Simulation summary

crystal  symmetry  functional  volume [Å³ per atom]  measured
monoclinic Pb₁₅HgO₁₆  Cm  HSE06+D3  18.5  -
hexagonal LaAuIn  P-62m  r2SCAN+rVV10  25.0  volume = 24.79 Å³/atom (diffraction)
CaInN  P4/nmm  DFT (r2SCAN)  18.3  -
tetragonal Sc₄ZrN₅  I4/m  DFT (r2SCAN)  11.5  -
orthorhombic La₂Cu₂Al  Immm  DFT (r2SCAN)  22.5  -
V7Sn  I4/mmm  DFT (PBEsol)  13.9  -
TmPd15In4  P4/mmm  DFT (r2SCAN)  16.1  -
tetragonal LiCu₁₅Zn₈Ge₈S₃₂  P-4  r2SCANh  18.6  -